Computed values

When PtTe (R3m) is calculated with OFR2, the average DOS within approximately ±0.2 eV of the Fermi level is 0.453 states/eV per atom. When Nb2Co (I4/mcm) is calculated with SevenNet-0 (machine-learned potential), the formation energy from the elements is -0.19 eV per atom. We ran PET-OMat-S (machine-learned potential) on Ba3P2O2Se6 (P-3m1) (+1.5% biaxial strain in the (0001) plane, other dimensions held) and found that its strain energy Es is 1.967 meV per atom and its mean in-plane normal stress in the tension-positive convention is 0.696 GPa. We ran BEEF-vdW on CaMo2O4 (I4_1/amd) and found that its minimum optical phonon frequency ω_min at the Γ point (imaginary modes negative) is -221.0 cm-1. When TaCo2P2 (P-3m1) is calculated with r²SCAN, the average DOS within approximately ±0.2 eV of the Fermi level is 0.506 states/eV per atom, the direction-averaged Drude plasma frequency is 4.276 eV, the ab-plane unscreened plasma frequency is 4.000 eV, the c-axis Drude plasma frequency is 4.779 eV, the orientationally averaged ρλ figure of merit is 12.44 10⁻¹⁶ Ω m² and the in-plane ρλ product is 13.67 10⁻¹⁶ Ω m². When Hf2SbS (R3m) is calculated with HSE06, the formation energy from the elements is -0.95 eV per atom. We ran r²SCAN on SrPb5Te6 (C2/m) (+1.5% biaxial strain in the (010) plane) (remark: without LO-TO splitting) and found that its maximum zone-center phonon frequency (no LO-TO splitting) is 121 cm-1. We ran vdW-DF2 on D022 VPd3 (I4/mmm) (+2% biaxial strain in the (001) plane) and found that its average volume per atom is 16.3 Å³ per atom. Experimentally, unstrained VPd3 (I4/mmm) has a volume of 14.34 Å³/atom (diffraction). When Mg2Cd2SeTe3 (Fmm2) is calculated with LDA, the hole effective mass (harmonic mean over directions) is 0.261 m_e. We ran PET-OMat-S (machine-learned potential) on SrZrPt2 (P4/mmm) and found that its average volume per atom is 22.2 Å³ per atom. When Cd3HgS2Se2 (R3m) is calculated with Stillinger-Weber (force field), the average volume per atom is 26.3 Å³ per atom. When Pd2CuSn4 (R-3m) (+1.6% biaxial strain in the (10-10) plane, other dimensions held) is calculated with r²SCAN (remark: without LO-TO splitting), the maximum zone-center phonon frequency (no LO-TO splitting) is 193 cm-1.